First-principles data

crystal	space group	system	method	cell volume per atom [Å3/atom]	experiment
Lu2TeS	R-3m	-	GGA-PBEsol	22.3	-
SbAs3O4F4	P1	-	r2SCAN+D3(BJ)	16.6	-
ordered CdSe0.5Te0.5	I-42d	at 1.5 GPa	SevenNet-0+D3(BJ) (machine-learned potential)	30.6	-
VSiGe	P3212	-	DFT-LDA	13.1	-
BaAu2O4	I41/a	+1.2% uniaxial strain along [001]	GGA-PBEsol	15.1	unstrained BaAu2O4 (I41/a): volume = 15.14 Å³/atom (diffraction)
indium monosulfide	Pnnm	-	r2SCAN meta-GGA	24.9	volume = 23.29 Å³/atom (diffraction)
MgScCoNi3	R3m	-	GGA-PBEsol	12.8	-
2H-copper aluminum oxide	P63/mmc	+0.8% biaxial strain in the (10-10) plane	GGA-PBEsol	10.0	unstrained CuAlO2 (P63/mmc): volume = 9.99 Å³/atom (diffraction)